At the GGA-PBEsol level, cubic potassium metatantalate (-2.4% biaxial strain in the (001) plane) shows a wavenumber of the lowest-lying optical phonon at the Brillouin zone centre (negative if imaginary) of -143.9 1/cm, a ⟨ε∞⟩ of 5.458, a long-wavelength index of refraction (isotropic average) of 2.336 and a birefringence Δn (ne − no) of 0.019. When unstrained KTaO3 (Pm-3m) is measured, the electronic permittivity is 4.592 and the refractive index is 2.152 (single crystal, refractive index at 1539 nm).
According to rev-vdW-DF2, trigonal MoNbSSe3 in P3m1, #156 has a formation energy from the elements of -0.83 eV atom⁻¹.
According to GGA-PBEsol, hexagonal thallium monoselenide in P6_3/mmc, #194 (-0.5% biaxial strain in the (0001) plane) has a calculated band gap Eg of 0.00 eV. Measurements on unstrained TlSe (I4/mcm) find a band gap of 0.74 eV (298 K).
At the GGA-PBE level, a 2D slab of GeMoTe3 (remark: not the ground state; doubtful: a missing or small moment may come from starting with too little spin, or none) shows an electron affinity χ of 4.44 eV.
At the GGA-PBEsol level, rhombohedral Al5P3As2 in R3m, #160 shows an electron effective mass of 0.32 m_0.
At the SevenNet-0 (machine-learned potential) level, monoclinic Ni3PtGe2Si2 in Pm, #6 shows a bulk modulus of 146 GPa.
According to GGA-PBE, tetragonal LaAgO2 in I4_1/amd, #141 has a formation energy from the elements of -2.10 eV atom⁻¹.
At the MACE-MPA-0 (machine-learned potential) level, tetragonal PdIrFe2 in P4/mmm, #123 (remark: not the ground state) shows a modulus of rigidity (Hill average) of 82.65 GPa, an isotropic Young's modulus in the Voigt–Reuss–Hill (VRH) scheme of 212.8 GPa, a second-order elastic constant C11 of 306.9 GPa, a second-order elastic constant C12 of 51.10 GPa, a second-order elastic constant C13 of 137.1 GPa and a second-order elastic constant C33 of 240.4 GPa.
According to PBE+U, triclinic Mn4B6O15 in P1, #1 has a volume per atom of 12.1 Å^3/atom.
At the PET-MAD-S 1.6 (machine-learned potential) level, orthorhombic Ti2Mg3O7 in Cmc2_1, #36 shows a volume per atom of 10.1 Å^3/atom.
According to HSE, orthorhombic dipotassium trisulfide in Cmc2_1, #36 has a calculated band gap Eg of 2.33 eV.
At the PBE+D3(BJ) level, rhombohedral zinc silicon nitride in R3m, #160 (remark: doubtful: it includes the strain energy of another functional's geometry) shows a formation energy from the elements of -0.56 eV atom⁻¹.
According to GGA-PBE, InAlP2 in Ima2 has a density of 3.603 g cm⁻³, a ⟨dNN⟩ of 2.431 Å, an a-axis lattice constant of 8.098 Å, a length of lattice vector b of 8.104 Å and a cell length c of 11.45 Å.
At the GGA-PBE level, Mg3Se2S in Imm2 (remark: doubtful) shows a directional harmonic mean hole mass ⟨1/mh*⟩⁻¹ of 1.045 m_0.
According to PET-OMat-S (machine-learned potential), hexagonal PtNa2 in P6_3/mmc, #194 has a bulk modulus of 29 GPa.
At the GGA-PBE level, cubic PtIr3 in Pm-3m, #221 (remark: doubtful) shows an average vF of 4.362 10⁵ m/s.
According to LDA (VWN), a 2D slab of germanium(II) sulfide (-1.5% biaxial strain in its plane) has a calculated band gap Eg of 1.39 eV.
At the WC level, hexagonal CuScSi in P-62m, #189 shows a density of electronic states g(E) within roughly 0.2 eV on either side of the Fermi level of 0.199 states/eV per atom.
According to LDA, cubic PdSiC in F-43m, #216 has a density of electronic states g(E) within roughly 0.2 eV on either side of the Fermi level of 0.464 states/eV per atom and an average vF of 5.058 10⁵ m/s.
At the LDA level, Al2AsSb in P-4m2 shows a formation energy from the elements of -0.28 eV atom⁻¹.
According to GGA-PBE, trigonal Fe4LiNaO6 in P-3m1, #164 has a density of 4.763 g cm⁻³, a ⟨dNN⟩ of 2.110 Å, an a-axis lattice constant of 3.036 Å, a cell length c of 15.25 Å and an average distance from the Fe site to its 6 nearest neighbors of 2.114 Å.
At the GGA-PBEsol level, rhombohedral FeBi2ScO6 in R3, #146 (+3% biaxial strain in the (0001) plane) (remark: doubtful) shows an electron effective mass of 3.86 m_0.
According to PBE+D3, orthorhombic Ca2OF2 in Cmmm, #65 (remark: doubtful) has a directional harmonic mean hole mass ⟨1/mh*⟩⁻¹ of 2.697 m_0.
At the GGA-PBEsol level, Ni3Ag3Sn2 in P4mm (+1.5% shear strain between [110] and [001]) shows a density of electronic states g(E) within roughly 0.2 eV on either side of the Fermi level of 0.580 states/eV per atom, an energy relative to the unstrained structure of 0.552 meV/atom and a shear stress σs of 0.753 GPa.
According to PET-OMat-S (machine-learned potential), In2AlAs3 in I-4m2 (-1.2% biaxial strain in the (110) plane) (remark: without LO-TO splitting) has a maximum zone-center phonon frequency (no LO-TO splitting) of 334 1/cm.
According to GGA-PBEsol, hexagonal InAuO2 in P6_3/mmc, #194 (+2.4% uniaxial strain along [11-20]) has an energy relative to the unstrained structure of 2.878 meV/atom and an axial stress under uniaxial loading (tensile positive) of 2.758 GPa.
At the GGA-PBEsol level, cubic perovskite potassium metaniobate shows a ΔE (vs. R3m phase) of 6.05 meV/atom.
At the PET-OMat-S (machine-learned potential) level, monoclinic WTa3O8 in P2/m, #10 (remark: doubtful: it relaxed to a cell whose proportions differ from the given one's by over 8%) shows a bulk modulus of 217 GPa.
At the Stillinger-Weber (force field) level, rhombohedral ZnHgSeTe in R3m, #160 (-2% biaxial strain in the (10-10) plane) shows an energy relative to the unstrained structure of 6.143 meV/atom and a mean in-plane normal stress in the tension-positive convention of -1.775 GPa.
At the revPBE level, orthorhombic WNbO4 in Pmn2_1, #31 shows a density of electronic states g(E) within roughly 0.4 eV on either side of the Fermi level of 0.431 states/eV per atom.
At the r²SCAN level, rhombohedral manganese(II) metasilicate in R-3, #148 shows a volume per atom of 9.5 Å^3/atom. Experiment gives MnSiO3 (P-1) a volume of 11.60 Å³/atom (diffraction).
According to GGA-PBE, rhombohedral PbSiCSn in R3m, #160 (at 3 GPa) has an a-axis lattice constant of 3.289 Å, a cell length c of 51.78 Å, a density of 7.518 g cm⁻³ and a ⟨dNN⟩ of 2.375 Å.